Simulation summary

With DFT-PBE, we obtain for Ti₃NbN₄ (space group P4/mmm, no. 123) (+2.4% uniaxial strain along [110], other dimensions held) (remark: doubtful) an energy relative to the unstrained cell of 9.543 meV/atom. With DFT-PBEsol, we obtain for tantalum pentoxide (Ta₂O₅) (space group Pmmn, no. 59) a volume of 13.8 Å³ per atom. As measured, Ta2O5 (Pmmm) has a volume of 12.73 Å³/atom (diffraction). With DFT-PBEsol, we obtain for NiAs-type titanium monosulfide a lattice constant a of 3.207 Å, a lattice constant c of 6.412 Å, a density of 4.648 g/cm³ and a mean distance to the nearest neighbour of 2.449 Å. In experiments on TiS (P63/mmc), a = 3.3 Å (hP4) and the density is 4.57 g/cm³ (x-ray). Calculations on Bi2RuFeO6 (space group Pmm2) with DFT (LDA) (remark: doubtful) yield a net moment of 0.33 μB per atom. With DFT-PBEsol, we obtain for Co2P (space group Fm-3m) (on the lattice of Ir2P) a mean Fermi velocity of 3.319 10⁵ m/s and a largest spin moment on one atom of 0.000 μB. With EAM (force field), we obtain for Fe₂CoNi (space group Pmmm, no. 47) (+1% biaxial strain in the (001) plane) an energy relative to the unstrained cell of 1.966 meV/atom and a mean in-plane stress, positive in tension of 2.725 GPa. With DFT-PBE, we obtain for Hf₃ZrO₈ (space group Pmm2, no. 25) (+1% uniaxial strain along [010]) a longest distance from O to its first shell of neighbours of 2.087 Å and a mean transverse strain of -0.338 %. Calculations on NbWS3Se (space group P3m1) with DFT (LDA) (remark: doubtful: it includes the strain energy of another functional's geometry) yield an energy of formation of -1.14 eV per atom. Calculations on AgAl (space group Cmmm, no. 65) (at 10 GPa) with EAM (force field) (remark: doubtful: it relaxed to a cell whose proportions differ from the given one's by over 8%) yield a volume of 15.8 Å³ per atom. As measured, AgAl (R-3m) at ambient pressure has a volume of 17.18 Å³/atom (diffraction). With DFT-PBE, we obtain for CaTiO3 (space group Pm-3m) a lowest optical phonon at the zone centre (negative if imaginary) of -143.5 cm⁻¹. With LAK, we obtain for AlBN₂ (space group P3m1, no. 156) (-1.2% biaxial strain in the (0001) plane) an energy relative to the unstrained cell of 4.614 meV/atom and a mean in-plane stress, positive in tension of -7.326 GPa. Calculations on rock-salt HfC (space group Fm-3m) (+1.5% uniaxial strain along [001]) with DFT-PBEsol (remark: without LO-TO splitting) yield a top optical phonon of 464 cm⁻¹. With vdW-DF, we obtain for Nb₃W₄Mo (space group Cmm2, no. 35) (+2% biaxial strain in the (001) plane) a density of states within about 0.2 eV of the Fermi level of 0.664 states/eV per atom, an energy relative to the unstrained cell of 14.80 meV/atom and a mean in-plane stress, positive in tension of 6.434 GPa. With optB88-vdW, we obtain for Ni₄AuAgSn₄ (space group Pm, no. 6) an energy of formation of -0.03 eV per atom. With MACE-MPA-0 (machine-learned potential), we obtain for ZrMo₇Si₈ (space group Pmmm, no. 47) (remark: doubtful: it relaxed to a cell whose proportions differ from the given one's by over 8%; without LO-TO splitting) a top optical phonon of 380 cm⁻¹. With DFT-PBE, we obtain for CdSnSiGeO7 (space group P1) (+2% biaxial strain in the (001) plane) a longest distance from O to its first shell of neighbours of 1.788 Å and a strain normal to the (001) plane of -2.216 %. With DFT-PBEsol, we obtain for Fe3NiB2 (space group Fmm2) (-3% uniaxial strain along [001], other dimensions held) a mean distance to the nearest neighbour of 2.101 Å, a shortest distance from Fe to its first shell of neighbours of 2.099 Å and a longest distance from Fe to its first shell of neighbours of 2.646 Å. Calculations on titanium aluminide (TiAl) (space group P-6m2, no. 187) with PET-OMat-S (machine-learned potential) (remark: without LO-TO splitting) yield a top optical phonon of 353 cm⁻¹. Calculations on Ni₈CN (space group P4/mmm, no. 123) with DFT-r2SCAN (remark: doubtful: it includes the strain energy of another functional's geometry) yield an energy of formation of 0.15 eV per atom. With DFT-PBEsol, we obtain for Co4OsN4 (space group P-43m) a computed band gap of 0.00 eV. With DFT-PBEsol, we obtain for SnSi₃Ge₄ (space group I-42m, no. 121) (remark: without LO-TO splitting) a top optical phonon of 401 cm⁻¹. Calculations on Ni₃Zn (space group Pm-3m, no. 221) with DFT (LDA) yield an elastic constant C12 of 199.5 GPa, an elastic constant C44 of 125.5 GPa, a largest spin moment on one atom of 0.411 μB, a Poisson's ratio (Hill average) of 0.346, a longitudinal speed of sound in a polycrystal of 5.873 km/s and a transverse speed of sound in a polycrystal of 2.852 km/s. Calculations on Sm-type lithium (+1% uniaxial strain along [0001]) with BLYP yield a lowest optical phonon at the zone centre (negative if imaginary) of 108.0 cm⁻¹. Calculations on Si2CO6 (space group C222) with MACE-MPA-0 (machine-learned potential) yield a lowest optical phonon at the zone centre (negative if imaginary) of -158.4 cm⁻¹. With DFT (LDA), we obtain for ZnGeO₂ (space group Cmc2₁, no. 36) a computed band gap of 1.28 eV. Calculations on W3MoS8 (space group Pm) with PBE+D3(BJ) yield a density of 7.085 g/cm³, a mean distance to the nearest neighbour of 2.411 Å, a lattice constant a of 5.685 Å, a lattice constant b of 3.190 Å, a lattice constant c of 11.68 Å and a β of the conventional cell of 90.05 °. With PET-OMat-S (machine-learned potential), we obtain for scandium oxide (Sc₂O₃) (space group P-4m2, no. 115) a volume of 13.1 Å³ per atom. In the lab, Sc2O3 (Ia-3) shows a volume of 11.96 Å³/atom (diffraction). Calculations on La2AgCuGe4 (space group P-4m2) with DFT-PBEsol yield a density of states within about 0.2 eV of the Fermi level of 0.678 states/eV per atom. With DFT-PBE, we obtain for NaAsSTe (space group Pmm2) a density of 4.165 g/cm³, a mean distance to the nearest neighbour of 2.681 Å, a lattice constant a of 3.963 Å, a lattice constant b of 5.630 Å, a lattice constant c of 13.81 Å and a mean distance from the As site to its first shell of neighbours of 2.907 Å. With TASK, we obtain for WMo₃Te₈ (space group Pmm2, no. 25) (+1.6% biaxial strain in the (010) plane) a mean electron mass of 0.83 electron masses. With DFT-r2SCAN, we obtain for Mg₂SnSiO₆ (space group R3, no. 146) (+3% uniaxial strain along [0001]) a mean electron mass of 0.39 electron masses. With PBEsol+D3, we obtain for H₃TeCCl₃ (space group P2₁/c, no. 14) (-2% uniaxial strain along [010]) a computed smallest direct gap of 2.922 eV.